Simulation summary

- NaLiZnS2 (I-4m2): HSE06@PBE calculated band gap 3.1 eV [expt.: NaLiZnS2 (alloy, P-3m1): band gap 3.41 eV (UV-Vis transmission)]
- Sn2S3Te (R-3m), [11-20] axis strained uniaxially by +2%: DFT-PBEsol lattice constant a 7.719 Å, lattice constant c 17.68 Å, density 4.965 g/cm³, mean distance to the nearest neighbour 2.637 Å, shortest distance from S to its first shell of neighbours 2.567 Å, longest distance from S to its first shell of neighbours 2.623 Å
- Mo2TaS5Se, 2D sheet: DFT-PBE mean distance to the nearest neighbour 2.437 Å, height between the outermost atoms 3.296 Å, lattice constant a 3.276 Å, lattice constant b 17.00 Å, mean distance from the Ta site to its 6 nearest neighbours 2.461 Å
- PbSc2B2Se7 (R32): DFT-PBE (remark: doubtful) hole mass (harmonic mean over directions) 1.295 m_e
- Cd2HgZnS4 (Cm): DFT (LDA) (remark: doubtful: it includes the strain energy of another functional's geometry) formation energy -0.6 eV/atom
- pyrite-type iron ditelluride (Pa-3): DFT (LDA) volume 20 Å³/atom [expt.: FeTe2 (Pnnm): volume 21.44 Å³/atom (diffraction)]
- SrSc2ZrO6 (I-42m): rigid-ion Morse (force field) lowest optical phonon at the zone centre (negative if imaginary) -236.4 cm⁻¹
- Ti5Nb2NiSi8 (Pm), +2% biaxial strain in the (001) plane, other dimensions held: DFT-r2SCAN density of states within about 0.4 eV of the Fermi level 0.478 states/eV per atom, energy relative to the unstrained cell 12.49 meV/atom, mean in-plane stress, positive in tension 6.845 GPa
- Ag2CdSiSe4 (I-4): MACE-MPA-0 (machine-learned potential) volume 27 Å³/atom
- SnSiO4 (P-6m2): RPBE (remark: doubtful: it includes the strain energy of another functional's geometry) formation energy -1.8 eV/atom
- Cd2MgZnTe4 (Aem2): DFT-PBEsol hole mass (harmonic mean over directions) 0.210 m_e
- Ga3AlAs3Sb (Cm): DFT-PBEsol electron effective mass 0.04 m_e
- CaAlMn2Bi4 (Pmm2), in the unit cell of CaMgMn2Bi4: DFT-PBEsol largest spin moment on one atom 3.193 μB
- TaW2N3 (R32), +3% biaxial strain in the (0001) plane: TPSS calculated band gap 0.0 eV
- tungsten trisulphide (P-42_1m): PET-MAD-S 1.6 (machine-learned potential) (remark: doubtful) formation energy -0.3 eV/atom
- CoPt2Ni2Si4 (P3m1): SevenNet-0 (machine-learned potential) (remark: without LO-TO splitting) highest zone-center phonon 414 cm-1